Simulation summary

rhombohedral MgCN2 (R-3m) | vdW-DF-cx | conduction-band effective mass: 0.96 m_0
CdHg3MgSe5 (C222) | TM (remark: doubtful: it includes the strain energy of another functional's geometry) | ΔE vs. Imm2 order: 0.762 meV/atom
BaSrHgGe (P42/mmc) | GGA-PBEsol | N(E) within ~0.4 eV of EF: 0.533 states/eV per atom | ΔE vs. F-43m order: 61.07 meV/atom
tetragonal CO2 (P42/mnm), under an applied pressure of 0.5 GPa | rVV10 (remark: doubtful) | hole eff. mass (directional harmonic avg.): 2.915 m_0
monoclinic Cu2CdPbS3Te (Cm) | GGA-PBEsol (remark: without LO-TO splitting) | top zone-centre optical mode: 284 cm⁻¹
monoclinic CuInW2S8 (C2/c) | PET-MAD-S 1.6 (machine-learned potential) | atomic volume: 22.0 Å3/atom
trigonal Cs2ReF6 (P-3m1) | GGA-PBEsol | optical absorption threshold at 10 per micron: 5.645 eV | reflectivity at 589 nm: 6.545 % | real refractive index (589 nm): 1.688 | extinction coefficient k at 589 nm: 0.000 | real refractive index (193 nm): 1.153 | extinction coefficient k at 193 nm: 0.256
hexagonal La2O3 (P-3m1) | HSE (remark: doubtful) | hole eff. mass (directional harmonic avg.): 1.895 m_0
rhombohedral In3Al2P3As2 (R3m), (0001)-plane biaxial strain: -2.4% | r²SCAN | atomic volume: 23.7 Å3/atom
RuZrNbN2 (R3m) | GGA-PBEsol | atomic volume: 12.2 Å3/atom
orthorhombic Ta (Cccm) | PET-MAD-S 1.6 (machine-learned potential) | atomic volume: 18.3 Å3/atom [experiment: Ta (P-421m): volume = 18.44 Å³/atom (295 K, diffraction)]
monoclinic SrAuS2 (C2/m) | MACE-MPA-0 (machine-learned potential) | atomic volume: 25.5 Å3/atom
tetragonal CuAuLi8 (I41/a), (001)-plane biaxial strain: -1% | HSE12s | atomic volume: 16.4 Å3/atom
triclinic Ag2B2SSe3 (P1), ordered P1 structure with 42% unlike-atom pairs | r²SCAN | ΔHf: -0.18 eV per atom
orthorhombic IrPtNiSi3 (Pmm2), using the CoPtNiSi3 cell parameters | mBEEF | N(E) within ~0.2 eV of EF: 0.449 states/eV per atom
monoclinic In2HfSiO7 (Cm) | evGW@r²SCAN | calculated minimum direct energy gap: 5.510 eV